## CaCrAs (space group P4/nmm)
r2SCAN meta-GGA results
E_f: -0.83 eV/atom

## epsilon-Au3In, no spin
DFT (PBE) results
crystallographic density D_x: 15.46 g/cm3
E_coh: 2.98 eV/atom
DOS(E_F): 0.32 per eV per atom

## FeSb2 (space group No. 58)
r²SCAN+rVV10 results
magnetic moment: 0.40 μB/atom

## Cs2SiSe4 (space group C2/m)
DD-RSH-CAM with spin-orbit coupling results
calculated band-gap energy: 3.84 eV

## Ta2CN (space group R-3m)
DFT (PBE) results
magnetic moment: 0.00 μB/atom

## LaOHSe (space group No. 129)
HSE06 hybrid DFT results
calculated smallest direct gap: 3.72 eV

## KBaNbO4 (space group No. 12)
r2SCAN meta-GGA results
calculated band-gap energy: 4.98 eV

## Mn2P (space group No. 189)
DFT (PBEsol) results
crystallographic density D_x: 7.05 g/cm3
DOS(E_F): 0.71 per eV per atom
measured: density = 6.33 g/cm³

## Sb2S3 (space group No. 34)
r2SCAN meta-GGA results
V/N: 28.4 Å³ per atom
measured: Sb2S3 (Pnma): volume = 24.37 Å³/atom (diffraction)

## Na2Cd2O3 (space group No. 109)
r2SCAN meta-GGA results
V/N: 15.3 Å³ per atom

## CrVF6 (space group No. 148)
r²SCAN+U results
calculated smallest direct gap: 1.87 eV

## Ag2PS3 (space group No. 2)
r²SCAN+D4 results
E_f: -0.25 eV/atom

## TiPt (space group Pnma)
r2SCAN meta-GGA results
K_0: 187 GPa
modulus of rigidity: 60 GPa
Young's modulus E: 163 GPa

## Mn2Co2Si (space group No. 109)
r²SCAN+rVV10 results
maximum local magnetic moment: 3.33 μB
magnetization: 0.00 T
magnitude of the spin polarization at the Fermi level: 0.0 %
energy gain of the FM state over the most stable alternative spin configuration: -93 meV per magnetic atom

## La2GeCl2 (space group No. 164)
DFT (PBE) results
crystallographic density D_x: 4.26 g/cm3
formation energy with respect to competing phases: -13 meV atom⁻¹
E_coh: 4.75 eV/atom

## HfTi4MnSb2 (space group No. 140), double counting: fixed, kelvin: 600
PBEsol+DMFT at 600 K with a fixed double counting, paramagnetic results
DMFT spectral gap in the paramagnetic state: 0.0 eV
m*/m_band (DMFT): 1.4
Sommerfeld coefficient γ per formula unit from DMFT: 28.0 mJ/(mol K²)
max. long-lived local moment m_z (DMFT, PM phase): 0.9 μB
maximum instantaneous local moment along a single axis (DMFT): 2.30 μB

## tetragonal Na3SbS4 (space group P-421c)
DFT (PBE) results
crystallographic density D_x: 2.75 g/cm3
formation energy with respect to competing phases: 4 meV atom⁻¹
E_coh: 3.05 eV/atom

## AgFeOBr2 (space group No. 29)
r²SCAN+U+rVV10 results
E_f: -0.84 eV/atom

## ordered In0.5Ga0.5S (space group No. 10)
r2SCAN meta-GGA results
crystallographic density D_x: 4.21 g/cm3
formation energy with respect to competing phases: 56 meV atom⁻¹
E_coh: 3.47 eV/atom

## CaFe2O4 (space group No. 9)
DFT (PBE) results
magnetic moment: 0.00 μB/atom

## cubic BaF2 (space group No. 225), gap: HSE06, wavelength: 220, thickness: 500
r2SCAN meta-GGA results
calculated E_P at the smallest direct gap: 6.23 eV

## RbBaCuO2 (space group No. 63), no spin
r2SCAN meta-GGA results
E_f: -1.73 eV/atom

## HgCdB4O8 (space group No. 81)
r2SCAN meta-GGA results
magnetic moment: 0.00 μB/atom

## YCuO3 (space group No. 167)
r2SCAN meta-GGA results
maximum local magnetic moment: 0.77 μB
magnetization: 0.00 T
energy gain of the FM state over the most stable alternative spin configuration: -131 meV per magnetic atom